r2SCAN run on rhombohedral MgTi₄Co₅ in R-3m, no. 166, (11-20) surface plane finished: work function = 4.27 eV
phonons alone in r2SCAN, at 300 K run on DyZn5 in P6/mmm finished: mean free path of electrons at 300 K in r2SCAN, with any correction for spin-orbit coupling = 8.7 nm, phonon-limited resistivity at 300 K in r2SCAN, with any correction for spin-orbit coupling = 17.59 μΩ cm
Boltzmann equation in r2SCAN+U run on Cu2NiO2 in C2/c (remark: without scattering by spins) finished: ratio of the best direction's lattice thermal conductivity to the worst's at 300 K by the Boltzmann equation in r2SCAN+U = 2.74, lattice thermal conductivity in its worst direction at 300 K by the Boltzmann equation in r2SCAN+U = 3.17 W/(m K), mean lattice thermal conductivity at 300 K by the Boltzmann equation in r2SCAN+U = 5.46 W/(m K), mean lattice thermal conductivity in r2SCAN+U at 300 K in grains of 50 nm = 3.7 W/(m K)
r2SCAN with the gap of HSE06, with independent particles run on rhombohedral Ca₄RuO₆ in R-3c, no. 167 finished: film's extinction coefficient k at 365 nm = 0.23, film's refractive index n at 365 nm = 2.13
r2SCAN+rVV10 run on Zr2CuGe4 in Cmcm finished: formation energy = -0.60 eV per atom
r2SCAN run on rhombohedral La₆MoO₁₂ in R-3, no. 148, (3-1-21) surface plane finished: ionization potential = 5.47 eV
r2SCAN run on B1 lanthanum nitride finished: bulk modulus = 132 GPa [experiment: bulk modulus = 135 GPa (rocksalt (B1), powder, 300 K, high-pressure XRD)]
r2SCAN run on B1 barium oxide (remark: without LO-TO splitting) finished: highest zone-center phonon frequency = 103 cm⁻¹ [experiment: highest zone-centre phonon = 146 cm⁻¹ (infrared TO mode)]
r2SCAN+rVV10 run on monoclinic Ga₅P₃Se₃ in Cc, no. 9, (0 1 0) surface plane finished: ionization potential = 5.79 eV
r2SCAN+DMFT at 600 K with a fixed double counting run on orthorhombic Fe₅Co₆Si in Immm, no. 71 finished: resistivity's change with a tenth of the assumed scattering rate = 6 %, paramagnet's power factor at 600 K by DMFT = 1.8 μW/(cm K²), paramagnet's electronic thermal conductivity at 600 K by DMFT = 12.2 W/(m K)
r2SCAN run on monoclinic K₂NaTlO₃ in P2₁/c, no. 14, gap: HSE06, wavelength: 250, thickness: 500 finished: calculated Kane energy of the transition across the least direct gap = 0.94 eV
r2SCAN run on hexagonal perovskite Ba₃MgSb₂O₉ finished: formation energy = -2.53 eV per atom